Simulation summary

cubic Rb2PbBr6 (Fm-3m)
functional: r2SCAN+rVV10
volume: 34.0 Å³/atom

hexagonal LuZnSn (P63/mmc)
functional: r2SCAN meta-GGA
volume: 22.0 Å³/atom

tetragonal CsLaF4 (P4/mmm)
functional: r2SCANh
volume: 19.6 Å³/atom

hexagonal Ba2ThP2S (P63/mmc)
functional: r2SCAN+rVV10
volume: 30.6 Å³/atom

orthorhombic Gd2WO6 (Ccce)
functional: r2SCAN+rVV10
volume: 13.2 Å³/atom

rhombohedral Fe3CrO6 (R32)
functional: HSE06 hybrid DFT
volume: 9.9 Å³/atom

orthorhombic LaTa4B4 (Immm)
functional: DFT (PBE)
volume: 13.8 Å³/atom

SnS2O7 (C2)
functional: DFT (PBE)
volume: 17.8 Å³/atom

orthorhombic NaLi3Pt2Bi2 (Pmm2)
functional: r2SCAN meta-GGA
volume: 18.1 Å³/atom

tetragonal Sr(O2)2 (I4/mcm)
functional: r2SCAN meta-GGA
volume: 15.4 Å³/atom

orthorhombic NaMnFeF8 (Imm2)
functional: DFT (PBE)
volume: 13.3 Å³/atom

orthorhombic YbBrCl (Pnma)
functional: r2SCAN+rVV10
volume: 23.7 Å³/atom

Bi2MnAlO6 (Pc)
functional: r2SCAN+U+rVV10
volume: 11.7 Å³/atom

Tl7Ni2F11 (Cmmm)
functional: r2SCAN+U
volume: 18.4 Å³/atom

tetragonal KTlCl4 (I41/a)
functional: r2SCAN+rVV10
volume: 29.5 Å³/atom
experiment: volume 30.33 Å³/atom (diffraction)

orthorhombic ZrNiBe2 (Cmcm)
functional: r2SCAN meta-GGA
volume: 12.4 Å³/atom